Calculated properties

* Cs4ZnCl6 [Im-3m]: PBEsol cell length a 9.605 Å
* Ru2NbTa [P4/mmm], with -0.8% equibiaxial strain applied parallel to (001): PBEsol cell length a 3.007 Å, length of lattice vector c 6.838 Å
* FeTiSr2O6 [P4/mmm], substitutional In impurity at the Ti site (In_Ti), 1 in every 4 substituted: PBEsol cell length a 3.878 Å, length of lattice vector c 7.699 Å, average distance from the dopant site to its 6 nearest neighbors 2.089 Å, change in average atomic volume 2.360 %
* GaIn4P2As3 [Cm]: PBEsol cell length a 7.251 Å, cell parameter along the b axis 4.186 Å, length of lattice vector c 17.28 Å
* Au2Ag [Immm], substitutional Ga impurity at the Au site (Ga_Au), 5.56% Ga doping: PBEsol cell length a 2.828 Å, cell parameter along the b axis 4.180 Å, length of lattice vector c 8.531 Å, average distance from the dopant site to its 12 nearest neighbors 2.858 Å, change in average atomic volume -0.197 %
* yttrium nickel borocarbide [I4/mmm]: PBEsol cell length a 3.507 Å, length of lattice vector c 10.30 Å; vs measured: a = 3.527, c = 10.553 Å (100 K)
* Cu2CaSrSb2 [P-3m1]: PBE cell length a 4.504 Å, length of lattice vector c 8.515 Å, volumetric mass density 5.530 g cm⁻³, average nearest-neighbor distance 2.847 Å, minimum distance between any two atoms 2.602 Å
* Ta2W3N5 [P-6m2]: PBE cell length a 2.908 Å, length of lattice vector c 14.48 Å
* HfSeS [P-3m1], Zr substituting for Hf (next to 6 Se), 1 in 12: PBE+D3(BJ) cell length a 3.656 Å, length of lattice vector c 23.67 Å, average distance from the dopant site to its 6 nearest neighbors 2.672 Å, change in average atomic volume 0.068 %
* Ga2InAu2 [P63/mmc]: r2SCAN cell length a 4.234 Å, length of lattice vector c 13.01 Å; vs measured: a = 4.205, c = 12.967 Å (powder X-ray diffraction)
* Sn2GeSi [R-3m], Ga substituting for Ge, 12.5% Ga: PBEsol cell length a 4.249 Å, length of lattice vector c 42.43 Å, average distance from the dopant site to its 4 nearest neighbors 2.573 Å, change in average atomic volume -0.369 %
* MnP-type palladium monogermanide: PBE cell length a 5.870 Å, cell parameter along the b axis 3.556 Å, length of lattice vector c 6.340 Å, volumetric mass density 8.986 g cm⁻³, average nearest-neighbor distance 2.519 Å, minimum distance between any two atoms 2.519 Å; vs measured: a = 5.782, b = 3.481, c = 6.259 Å (diffraction, on the paper's own axes)
* NbV3O8 [Pmm2], N substituting for O (site 1 of 6), 12.5% N: PBEsol cell length a 3.850 Å, cell parameter along the b axis 6.237 Å, length of lattice vector c 7.827 Å, average distance from the dopant site to its 3 nearest neighbors 1.881 Å, change in average atomic volume -5.344 %
* α-quartz silica [P3221], substitutional N impurity at the O site (N_O), 16.7% N doping: PBEsol cell length a 4.957 Å, length of lattice vector c 5.468 Å, average distance from the dopant site to its 2 nearest neighbors 1.704 Å, change in average atomic volume 2.349 %
* silver selenide [P212121]: PBEsol cell length a 4.496 Å, cell parameter along the b axis 6.919 Å, length of lattice vector c 7.349 Å; vs measured: a = 4.336, b = 7.07, c = 7.774 Å (290 K, diffraction, on the paper's own axes)
* Ni5Pt2 [R-3m], substitutional Fe impurity at the Ni site (Fe_Ni) (site 1 of 3), 20% Fe doping: PBEsol cell length a 2.618 Å, length of lattice vector c 43.13 Å, average distance from the dopant site to its 12 nearest neighbors 2.584 Å, change in average atomic volume 1.074 %
* LaHg2 [P6/mmm]: PBEsol cell length a 5.020 Å, length of lattice vector c 3.474 Å, volumetric mass density 11.83 g cm⁻³, average nearest-neighbor distance 3.058 Å, minimum distance between any two atoms 2.898 Å; vs measured: a = 4.95, c = 3.63 Å (C32)
* CuCrS2 [R3m]: PBEsol cell length a 3.462 Å, length of lattice vector c 18.12 Å, volumetric mass density 4.757 g cm⁻³, average nearest-neighbor distance 2.259 Å, minimum distance between any two atoms 2.179 Å; vs measured: a = 3.473, c = 18.616 Å (4 K, diffraction)
* Ti3CN2 [I4/mmm]: r2SCAN cell length a 3.014 Å, length of lattice vector c 12.85 Å, volumetric mass density 5.225 g cm⁻³, average nearest-neighbor distance 2.121 Å, minimum distance between any two atoms 2.111 Å
* delta′-niobium nitride, substitutional P impurity at the N site (P_N), 1 in every 18 substituted: PBEsol cell length a 2.987 Å, length of lattice vector c 5.551 Å, average distance from the dopant site to its 6 nearest neighbors 2.331 Å, change in average atomic volume 2.876 %
* InGaAsBi [R3m]: r2SCAN cell length a 4.403 Å, length of lattice vector c 21.55 Å, volumetric mass density 6.447 g cm⁻³, average nearest-neighbor distance 2.579 Å, minimum distance between any two atoms 2.459 Å
* In4TeSe2S [Pm]: PBE+D3(BJ) cell length a 7.023 Å, cell parameter along the b axis 4.076 Å, length of lattice vector c 8.790 Å, volumetric mass density 5.323 g cm⁻³, average nearest-neighbor distance 2.643 Å, lattice parameter β (conventional cell) 105.6 deg
* hawleyite (cadmium sulphide), substitutional P impurity at the S site (P_S), 1 in every 16 substituted: PBE cell length a 5.933 Å, average distance from the dopant site to its 4 nearest neighbors 2.520 Å, change in average atomic volume 0.053 %
* 4H-silicon carbide, substitutional B impurity at the C site (B_C) (site 1 of 2), 1 in every 16 substituted: PBE cell length a 3.107 Å, length of lattice vector c 10.24 Å, average distance from the dopant site to its 4 nearest neighbors 1.958 Å, change in average atomic volume 1.371 %